MgCu5 intermetallic [No. 189]; GGA-PBEsol; minimum optical phonon frequency ω_min at the Γ point (imaginary modes negative): 122.8 1/cm; phonon resistivity ρph perpendicular to c at T = 300 K: 4.104 micro-ohm cm; ρph(300 K) along c: 2.848 micro-ohm cm; EPC constant λ: 0.199; electron mean free path at 300 K: 23.08 nm
Tl2SbBi [No. 122]; MACE-MPA-0 (machine-learned potential); enthalpy of formation: 0.17 eV per atom
Zr2ZnIn intermetallic [No. 65]; DFT-LDA; volume per atom: 19.1 A^3/atom
HfSnS3Te [No. 156]; r2SCAN+rVV10; volume per atom: 25.1 A^3/atom
TaPt2S3TeSe2 [No. 8]; LDA (VWN); density of states within about 0.4 eV of the Fermi energy: 0.382 states/eV per atom
SnGeSe4 [P-42c]; optB88-vdW; calculated E_gap: 0.33 eV
In4GaAsP4 [No. 160]; PET-OMat-S (machine-learned potential) (remark: without LO-TO splitting); highest Γ-point phonon frequency: 338 1/cm
MgHg4STe4 [No. 119], under 3 GPa; HISS+SOC; volume per atom: 30.4 A^3/atom
WTe3Se8 [No. 166]; rVV10; bulk modulus B0: 32 GPa
Nb6V4CrFe intermetallic [No. 12]; PET-OMat-S (machine-learned potential); enthalpy of formation: 0.03 eV per atom
MgRuO4 [Pnc2]; DFT-LDA; enthalpy of formation: -1.84 eV per atom
Sn3Ge4 (tin germanide) [No. 166]; HSE; calculated E_gap: 0.00 eV
BaPt2Zn2 intermetallic [No. 139]; HISS; minimum optical phonon frequency ω_min at the Γ point (imaginary modes negative): 63.96 1/cm
FeNi4 intermetallic [No. 71], under biaxial strain of +1.5% in the (100) plane; EAM (force field); E_strained − E_unstrained: 6.536 meV/atom; mean in-plane normal stress in the tension-positive convention: 6.267 GPa
Mg2Ni4As3P [Amm2]; GGA-PBEsol; density of states within about 0.4 eV of the Fermi energy: 0.449 states/eV per atom; maximum phonon frequency at Γ (simulation cell): 420.3 1/cm
CsAlH4 [F-43m]; GGA-PBEsol; VRH shear modulus G: 5.65 GPa; Young's modulus (Voigt–Reuss–Hill average): 13.95 GPa; elastic constant C11: 21.98 GPa; elastic constant C12: 2.14 GPa; elastic constant C44: 3.80 GPa
Cd4Co intermetallic [No. 87]; SevenNet-l3i5 (machine-learned potential); elastic constant C11: 51.73 GPa; elastic constant C12: 47.82 GPa; elastic constant C13: 50.87 GPa; elastic constant C33: 75.42 GPa; elastic constant C44: 20.57 GPa
Co2Ge2STe3 [R3m]; GGA-PBEsol; density of states within about 0.2 eV of the Fermi energy: 0.507 states/eV per atom
WSSe [No. 160], under 6 GPa; PET-OMat-S+D3(BJ) (machine-learned potential); volume per atom: 17.2 A^3/atom
In3AlSb2As2 [No. 25]; GGA-PBEsol; bulk modulus B0: 51 GPa
zinc telluride [No. 160]; r²SCAN; volume per atom: 28.6 A^3/atom; vs expt.: ZnTe (F-43m): volume = 28.08 Å³/atom (diffraction)
BaMoF6 (barium molybdenum fluoride) [No. 166]; r2SCAN+rVV10; volume per atom: 14.6 A^3/atom
Y2Sc2AlN5 (yttrium scandium aluminum nitride) [No. 160], uniaxially strained by -1% along [1-100]; GGA-PBEsol; minimum optical phonon frequency ω_min at the Γ point (imaginary modes negative): 103.2 1/cm
YSc3O6 (yttrium scandium oxide) [No. 148]; r2SCAN+D3(BJ)-ATM; enthalpy of formation: -3.79 eV per atom
Sr2AsI [No. 166], uniaxially strained by -1.5% along [1-100]; HSE; avg. transverse strain εT: 0.390 %
InAlSb2 (indium aluminum antimonide) [No. 25]; DFT-LDA; calculated E_gap: 0.58 eV
MgLa2GaN (magnesium lanthanum gallium nitride) [No. 123]; r²SCAN; calculated E_gap: 0.00 eV
Gd2BiO2 [I4/mmm], -0.5% uniaxial strain along [001]; MACE-MPA-0 (machine-learned potential); E_strained − E_unstrained: 0.118 meV/atom; uniaxial stress σ (positive in tension): -0.355 GPa
NbPd2Pt intermetallic [No. 123]; GGA-PBEsol; elastic constant C13: 190.2 GPa; elastic constant C33: 323.0 GPa; elastic constant C44: 83.83 GPa; Voigt-Reuss-Hill Poisson ratio ν_VRH: 0.354; longitudinal acoustic velocity (polycrystalline average): 5.013 km s⁻¹; polycrystalline transverse sound velocity: 2.385 km s⁻¹
MoPt2 intermetallic [No. 227]; r²SCAN; volume per atom: 16.0 A^3/atom; vs expt.: MoPt2 (Immm): volume = 15.06 Å³/atom (diffraction)
Zr2PdIn intermetallic [No. 123]; r²SCAN; ρλ figure of merit for basal-plane transport: 11.69 10⁻¹⁶ Ω m²; ρλ figure of merit for c-axis transport: 13.95 10⁻¹⁶ Ω m²
MgCdPbZnSe4 [No. 82], uniaxially strained by +2% along [110]; r²SCAN; minimum optical phonon frequency ω_min at the Γ point (imaginary modes negative): 40.91 1/cm; average high-frequency dielectric constant: 6.306; mean long-wavelength refractive index: 2.511